First-principles data

## PdAuSn8 in No. 21, -0.75% biaxial strain parallel to (001)
rSCAN results
density of states within about 0.2 eV of the Fermi level: 0.364 states/eV per atom

## ordered W0.5Mo0.5Te2 in No. 6
GGA-PBE results
density of states within about 0.4 eV of the Fermi level: 0.329 states/eV per atom

## double perovskite LiSr2ReO6 in Fm-3m, +2% uniaxial strain along [111]
GGA-PBEsol results
mean electron effective mass: 0.89 electron masses

## t-tellurium, applied [1-100]–[11-20] shear of +1.5%
PET-MAD-S 1.6+D3(BJ) (machine-learned potential) results
remark: without LO-TO splitting
highest zone-center phonon frequency: 136 cm⁻¹
lab value: unstrained Te (P3121): highest zone-centre phonon 141.2 cm⁻¹ (powder, Raman)

## ordered Sc0.5Al0.5BN2 in No. 6
GGA-PBEsol results
lattice constant a: 4.428 Å
lattice constant b: 2.870 Å
lattice constant c: 5.354 Å
density: 3.654 g/cm³
mean distance to the nearest neighbour: 1.652 Å
β of the conventional cell: 92.19 °

## rock-salt cadmium(II) telluride in No. 225
r²SCAN results
remark: without LO-TO splitting
highest zone-center phonon frequency: 71 cm⁻¹
lab value: CdTe (F-43m): highest zone-centre phonon 141 cm⁻¹ (Raman scattering)

## Ta3Sn in Pm-3n, -1.2% biaxial strain in the (001) plane
GGA-PBE results
calculated band gap: 0.0 eV
lab value: unstrained Ta3Sn (A15, Pm-3n): band gap 0 eV (a metal, no gap)

## VCuNi in No. 44
PET-OMat-S (machine-learned potential) results
remark: without LO-TO splitting
highest zone-center phonon frequency: 273 cm⁻¹

## RbPb2I5 in No. 140, at 2 GPa
PBEsol+D3 results
volume: 34 Å³ per atom

## diamond-cubic Ge in Fd-3m
GGA-PBE results
Vickers hardness (empirical estimate): 6.651 GPa
longitudinal speed of sound in a polycrystal: 4.859 km/s
transverse speed of sound in a polycrystal: 2.959 km/s
elastic Debye temperature: 337.5 K
lab value: Knoop hardness 780 kgf/mm² (diamond, 300 K), longitudinal speed of sound 5400 m/s, transverse speed of sound 3.18 km/s (298 K, quasi-isotropic), Debye temperature 378 K (diamond, 0 K)

## ordered CdS0.5Se0.25Te0.25 in No. 47
GGA-PBEsol results
formation energy: -0.4 eV per atom

## LaYCu2Sb4 in No. 99
GGA-PBEsol results
volume: 23 Å³ per atom

## Pb2SnTiO6 in P4/mmm
HSE06 results
calculated smallest direct gap: 3.483 eV

## TiSiO4 in F-43m
LAK results
calculated smallest direct gap: 4.993 eV

## WMo3Se7Te in P3m1
r²SCAN+rVV10 results
remark: doubtful: it includes the strain energy of another functional's geometry
formation energy: -0.6 eV per atom

## PbSnTi2O6 in P4/mmm, on the lattice of PbSnZr2O6
MACE-MPA-0 (machine-learned potential) results
lowest optical phonon at the zone centre (negative if imaginary): -345.8 cm⁻¹

## rutile germanium(IV) oxide in No. 136, +1.5% biaxial strain parallel to (001)
r²SCAN results
volume: 10 Å³ per atom
lab value: unstrained GeO2 (P42/mnm): volume 9.21 Å³/atom (diffraction)

## BaSrNBr in No. 160, [0001] axis strained uniaxially by +2.4%
GGA-PBEsol results
mean transverse strain: -0.588 %

## ordered AgInTe0.5Se1.5 in No. 42
GGA-PBEsol results
lattice constant a: 8.492 Å
lattice constant b: 8.650 Å
lattice constant c: 12.46 Å
density: 5.879 g/cm³
mean distance to the nearest neighbour: 2.621 Å

## zirconium disulphide (ZrS2) in No. 137
PET-OMAD-S (machine-learned potential) results
formation energy: -1.4 eV per atom
lab value: ZrS2 (hexagonal, P-3m1): formation enthalpy -577.4 kJ/mol, or -1.995 eV/atom (298 K)

## ScInGaAlO6 in No. 146, +3% biaxial strain parallel to (0001)
GGA-PBE results
volume: 11 Å³ per atom

## Ti2NbVSi8 in No. 21, applied [010]–[100] shear of +6.75%
GGA-PBE results
density of states within about 0.4 eV of the Fermi level: 0.321 states/eV per atom

## MgZnO2 in P3m1, +3% uniaxial strain along [11-20]
GGA-PBEsol results
volume: 12 Å³ per atom

## AlAs in Pa-3
GFN1-xTB (tight binding) results
volume: 19 Å³ per atom
lab value: AlAs (F-43m): volume 22.67 Å³/atom (diffraction)